Simulation summary

HSE06@PBE gives GeSi₂N₄ (Pm) (-3% biaxial strain in (100), no Poisson relaxation) a calculated band gap of 5.81 eV.
DFT (r2SCAN) gives K4AgAuP2 (Cm) (remark: doubtful: it includes the strain energy of another functional's geometry) a ΔH_f of -0.52 eV/atom.
DFT (r2SCAN) predicts that Pb (Im3̄m) has a density of electronic states g(E) within roughly 0.2 eV on either side of the Fermi level of 0.565 states/eV per atom and a Fermi velocity averaged over the Fermi surface of 13.81 10⁵ m/s.
DFT (PBEsol) predicts that ordered YAl₀.₅Ga₀.₅N₂ (R3m) (in the unit cell of Y₂ScGaN₄) has an avg. NN distance r_NN of 2.274 Å and a ⟨d⟩ from the Al site to its 6 NNs of 2.211 Å.
TPSS gives wurtzite ZnTe (P63mc) a calculated band gap of 1.60 eV. When ZnTe (P63mc) is measured, the band gap is 2.3 eV (nanostructure, micro-photoluminescence of single nanowires at room temperature).
PBE+U gives Mn₂Zn₂OF₆ (Fd3̄m) a lattice parameter a of 10.32 Å.
DFT (PBE) predicts that Ag₂CoSnO₄ (C2/m) (AFM, alternating (110) planes) has a net magnetic moment μ of 0.00 μB/atom.
DFT (PBE) gives NaYF₄ (R3̄m) a ΔH_f of -3.66 eV/atom. In the lab, NaYF4 (alloy, P-6) shows a formation enthalpy of -2311 kJ/mol (298 K, oxide melt solution calorimetry).
rev-vdW-DF2 predicts that TaPtSe₄ (P2/m) has a density of electronic states g(E) within roughly 0.2 eV on either side of the Fermi level of 0.524 states/eV per atom.
DFT (PBE) predicts that Zr₃S₄ (Cmmm) (biaxially strained by -3% in the (100) plane) has a lattice parameter a of 7.596 Å, a lattice parameter b of 9.891 Å, a c-axis length of 3.555 Å, a density of 4.997 g/cm3, an avg. NN distance r_NN of 2.531 Å and a shortest center-to-vertex distance in the Zr coordination polyhedron of 2.473 Å.
DFT (PBE) gives NiGe (Pm3̄m) (remark: without LO-TO splitting) a highest-frequency Γ mode without LO–TO splitting of 135 1/cm.
rigid-ion Morse (force field) predicts that Ba₂SrTi₃O₉ (P3̄m1) has a V/N of 12.6 Å3/atom.
DFT (PBE) gives BaSrMn2O6 (P4/mmm) (on the lattice of BaSrTa2O6) a total density of states (TDOS) at E_F of 0.500 states/eV per atom, a DOS spin polarization near E_F of 0.99 % and a highest spin moment of any atom of 3.216 Bohr magnetons.
r2SCAN+D3(BJ) gives a free-standing 2D crystal of Sb₂SSeTe (+4.5% in-plane biaxial strain) an energy difference ΔE with respect to the unstrained lattice of 30.65 meV/atom and a mean normal membrane stress (tension positive) of 3.703 N/m.
DFT (PBEsol) predicts that WTaGeSi₃ (P4mm) (strained +2.25% in shear between [100] and [001]) has an avg. NN distance r_NN of 2.632 Å, a shortest center-to-vertex distance in the Ta coordination polyhedron of 2.644 Å and a longest Ta–neighbour distance in the first coordination sphere of 2.733 Å.
DFT (LDA) predicts that δ-TiN has a ΔH_f of -2.20 eV/atom. As measured, it has a formation enthalpy of -336.2 kJ/mol (B1, 298 K).
vdW-DF-C09 predicts that SnSe (Cmcm) has a calculated band gap of 0.32 eV. Experimentally, SnSe (Pnma) has a band gap of 0.9 eV (indirect).
DFT (r2SCAN) gives MgTaNbO₆ (P4̄2₁m) a lattice parameter a of 4.726 Å, a c-axis length of 9.187 Å, a density of 6.379 g/cm3, an avg. NN distance r_NN of 1.989 Å, a shortest center-to-vertex distance in the Ta coordination polyhedron of 1.977 Å and a longest Ta–neighbour distance in the first coordination sphere of 1.992 Å.
DFT (PBEsol) predicts that PdPtSbAs (P3m1) has a density of 10.94 g/cm3, an avg. NN distance r_NN of 2.657 Å, a lattice parameter a of 3.980 Å, a c-axis length of 5.514 Å and a ⟨d⟩ from the As site to its 6 NNs of 2.663 Å.
DFT (PBE) gives V₂NbMoO₈ (Cmmm) (biaxially strained by -2% in the (100) plane) a density of electronic states g(E) within roughly 0.4 eV on either side of the Fermi level of 0.477 states/eV per atom, a DOS spin polarization near E_F of 46.12 %, a highest spin moment of any atom of 1.313 Bohr magnetons, an energy difference ΔE with respect to the unstrained lattice of 15.21 meV/atom and an average in-plane stress (tensile positive) of -11.59 GPa.
MACE-MPA-0 (machine-learned potential) predicts that wurtzite SnC (P6₃mc) has a V/N of 16.3 Å3/atom.
DFT (PBE) gives Heusler MnCo₂Si (Fm3̄m) a V/N of 11.2 Å3/atom. In the lab, MnCo2Si (Fm-3m) shows a volume of 11.09 Å³/atom (diffraction).
PBEsol+U gives PdCoOTe (R3m) (in the unit cell of PdCoOSe) a density of electronic states g(E) within roughly 0.2 eV on either side of the Fermi level of 0.440 states/eV per atom, a Fermi velocity averaged over the Fermi surface of 4.976 10⁵ m/s, a DOS spin polarization near E_F of -30.19 % and a highest spin moment of any atom of 2.199 Bohr magnetons.
MACE-MPA-0 (machine-learned potential) predicts that SnHfSi₂O₈ (Cmmm) has a V/N of 10.2 Å3/atom.
DFT (PBEsol) predicts that AlSbO₄ (P3₂21) has a density of 3.838 g/cm3, an avg. NN distance r_NN of 1.781 Å, a lattice parameter a of 5.192 Å, a c-axis length of 11.83 Å and a ⟨d⟩ from the Sb site to its 4 NNs of 1.883 Å.
DFT (PBE) gives antifluorite Mg2Sn (Fm-3m) (at 2 GPa) a density of electronic states g(E) within roughly 0.2 eV on either side of the Fermi level of 0.077 states/eV per atom.
mBJ gives In₂BN₃ (P6₃mc) a harmonic mean of the directional hole effective masses of 0.405 m_0.
r2SCAN+D3(BJ) gives TaMo₃S₈ (P6̄m2) (biaxially strained by -0.5% in the (0001) plane) a lattice parameter a of 3.193 Å, a c-axis length of 24.62 Å, a density of 5.540 g/cm3, an avg. NN distance r_NN of 2.413 Å, a shortest center-to-vertex distance in the Ta coordination polyhedron of 2.436 Å and a longest Ta–neighbour distance in the first coordination sphere of 2.436 Å.
DFT (PBEsol) predicts that cubic ScN (biaxially strained by -1.5% in the (001) plane) (remark: without LO-TO splitting) has a highest-frequency Γ mode without LO–TO splitting of 355 1/cm. In the lab, ScN (Fm-3m) shows a highest zone-centre phonon of 340.7 cm⁻¹ (film, spectroscopic ellipsometry).
r2SCAN+rVV10 gives Zn₃SeTe₂ (P3m1) (remark: doubtful: it includes the strain energy of another functional's geometry) a ΔH_f of -0.60 eV/atom.
revPBE predicts that GaYO₃ (R3̄c) has a CBM effective mass of 0.50 m_0.
DFT (PBE) gives ordered PbHf₀.₅Ti₀.₅O₃ (Pmm2) (+1.6% biaxial strain in (001), no Poisson relaxation) a lowest q = 0 optical phonon frequency ν_opt (minus sign if imaginary) of -107.4 1/cm, an average high-frequency dielectric constant of 6.200 and a mean long-wavelength refractive index of 2.490.